First-principles data

Task: estimate the TM result for V4Mo [R-3m, #166] (under 12 GPa).
Answer: average volume per atom 13 Å3/atom

Task: estimate the SevenNet-l3i5 (machine-learned potential) result for ordered CdS0.6Se0.4 [I-4m2, #119] (-1% strain applied along the [001] axis).
Answer: average volume per atom 28 Å3/atom

Task: estimate the r2SCAN+D3(BJ) result for Zr3S3SeTe2 [Cm] (-1.5% biaxial strain in the (001) plane).
Answer: average volume per atom 26 Å3/atom

Q: What does PBEsol give for PbCl2 [P21/m, #11] (ε_biax = +1% in the (100) plane)?
A: The average volume per atom is 29 Å3/atom.
As measured, unstrained PbCl2 (Pnma) has a volume of 25.91 Å³/atom (diffraction).

Q: What does PET-OMAD-S (machine-learned potential) give for Cu2CaGeTe4 [I-42m]?
A: The average volume per atom is 30 Å3/atom.

Task: estimate the PBEsol result for Ta3Be2 [P4/mbm, #127].
Answer: average volume per atom 14 Å3/atom

Task: estimate the MACE-MPA-0 (machine-learned potential) result for Hf2SnSiO8 [I-4m2, #119].
Answer: average volume per atom 12 Å3/atom

Task: estimate the PET-OMAD-S+D3(BJ) (machine-learned potential) result for NOClF4 [I4cm] (at 1.5 GPa).
Answer: average volume per atom 13 Å3/atom

Task: estimate the HSE06 result for ilmenite-type ZnSnO3 [R-3].
Answer: average volume per atom 11 Å3/atom

Task: estimate the MS-B86bl result for YZr2N3 [I4/mmm, #139] (ε_biax = +1% in the (001) plane).
Answer: average volume per atom 13 Å3/atom

Q: What does vdW-DF2 give for GaAlSe3 [Cmc21, #36]?
A: The average volume per atom is 26 Å3/atom.

Q: What does HSE12+SOC give for Ca3MgN [Pm-3m, #221]?
A: The average volume per atom is 25 Å3/atom.

Task: estimate the rVV10 result for TiMoSSe3 [P3m1, #156] (ε_biax = -0.8% in the (0001) plane).
Answer: average volume per atom 21 Å3/atom

Q: What does r2SCAN give for Zn4CdS2Te3 [Cm, #8]?
A: The average volume per atom is 26 Å3/atom.

Task: estimate the vdW-DF3-opt1 result for Si3O4 [P21/c].
Answer: average volume per atom 10 Å3/atom

Q: What does HSE06 give for GaPTe3Se [P1, #1]?
A: The average volume per atom is 32 Å3/atom.

Task: estimate the r2SCAN result for Pt3Zn5 [Cmmm, #65].
Answer: average volume per atom 14 Å3/atom

Task: estimate the MACE-MPA-0+D3(BJ) (machine-learned potential) result for Sr2AsPS6 [R3, #146].
Answer: average volume per atom 25 Å3/atom

Q: What does PET-OMat-S (machine-learned potential) give for TaNb3B4 [Cm]?
A: The average volume per atom is 12 Å3/atom.

Q: What does PET-OMAD-S (machine-learned potential) give for W2Ru5Cu [Amm2, #38]?
A: The average volume per atom is 14 Å3/atom.

Task: estimate the PBEsol result for InGaBSb3 [Cm].
Answer: average volume per atom 26 Å3/atom

Task: estimate the PBEsol result for CuAu-ordered InGaP2 [P-4m2] (-1% uniaxial strain along [001]).
Answer: average volume per atom 23 Å3/atom

Task: estimate the HSE12s+SOC result for Ti2Zr3WC3 [P3m1].
Answer: average volume per atom 15 Å3/atom

Task: estimate the HSE06 result for GaAl3As3Sb [R3m, #160].
Answer: average volume per atom 24 Å3/atom

Q: What does HSE06 give for ordered W0.5Mo0.5O3 [R3m, #160] (under 6 GPa)?
A: The average volume per atom is 13 Å3/atom.

Task: estimate the LDA result for CoAl [P213, #198].
Answer: average volume per atom 11 Å3/atom

Q: What does PET-OMat-S+D3(BJ) (machine-learned potential) give for Si3GeTe4I4 [P1, #1] (ε_biax = -2.25% in the (010) plane)?
A: The average volume per atom is 34 Å3/atom.

Task: estimate the MACE-MPA-0+D3(BJ) (machine-learned potential) result for bcc SF6 [Im-3m, #229] (under 8 GPa).
Answer: average volume per atom 12 Å3/atom
In experiments on SF6 (C2/m) at ambient pressure, the volume is 12.64 Å³/atom (diffraction).

Q: What does PET-MAD-S 1.6 (machine-learned potential) give for LiBeAs [P-6m2]?
A: The average volume per atom is 14 Å3/atom.
Experimentally, LiBeAs (P4/nmm) has a volume of 14.57 Å³/atom (diffraction).

Q: What does PET-MAD-S 1.6+D3(BJ) (machine-learned potential) give for RaAl2Br6 [R3, #146]?
A: The average volume per atom is 35 Å3/atom.

Q: What does rVV10 give for ordered Zr0.5Ti0.5Se3 [Pm, #6]?
A: The average volume per atom is 24 Å3/atom.

Task: estimate the PBEsol result for ceria (CeO2) [Fm-3m] (-0.8% biaxial strain in the (001) plane).
Answer: average volume per atom 13 Å3/atom
In experiments on unstrained CeO2 (Fm-3m), the volume is 13.18 Å³/atom (298 K, diffraction).